First-principles data

MACE-MPA-0 (machine-learned potential) predicts that Ga2AlAs2Sb (I-4m2) has a lowest q = 0 optical phonon frequency ν_opt (minus sign if imaginary) of 64.32 cm-1.
DFT-r2SCAN predicts that hexagonal NiSe (P63/mmc) (remark: doubtful) has a Fermi-surface average of vF of 4.261 10⁵ m/s.
In the lab, GaAs (F-43m) shows a band gap of 1.43 eV (sphalerite, at Γ). GW (G₀W₀@PBEsol) predicts that zinc-blende GaAs (F-43m) has a computed minimum direct band gap of 1.163 eV.
DFT-PBEsol gives ordered Ge0.5Sn0.5C (P-4m2) a mean atomic volume of 13.8 Å³ per atom.
HSE06@PBE predicts that AgBiS2 (R-3m) (on the lattice of KBiS2) has a computed minimum direct band gap of 1.998 eV.
Experimentally, unstrained H2CdO2 (P-3m1) has a bulk modulus of 37.6 GPa (powder, 300 K, X-ray diffraction in a diamond anvil cell). PBE+D3(BJ) gives hexagonal H2CdO2 (+1% biaxial strain parallel to (0001)) a bulk modulus B of 47 GPa.
Experimentally, CsCdBr3 (P63/mmc) has an optical gap of 4.1 eV (experimental value quoted from earlier work). SCAN gives cubic cesium cadmium tribromide a computed bandgap of 1.34 eV.
DFT-PBEsol gives HfNiGe (F-43m) a hole eff. mass (directional harmonic avg.) of 0.532 m0, a Hill-averaged shear modulus GH of 91.00 GPa, a Young's modulus E in the Hill approximation of 229.4 GPa, an elastic constant C11 of 275.4 GPa and an elastic constant C12 of 101.8 GPa.